DFT results

| Formula | Space group | Method | Volume [Å³ per atom] | observed |
|---|---|---|---|---|
| Ga₂TeSe₂ | P1 | SevenNet-l3i5+D3(BJ) (machine-learned potential) | 26.8 | Ga2TeSe2 (I41md): volume = 28.26 Å³/atom (diffraction) |
| ZrTaVMoS₈ | Pmm2 | HSE06+D3(BJ) | 18.1 | - |
| CaCu₃O₄ | Pm3̄n | SevenNet-l3i5 (machine-learned potential) | 10.9 | - |
| CaMg₂CdTe₃Se | P1 | DFT (PBEsol) | 26.6 | - |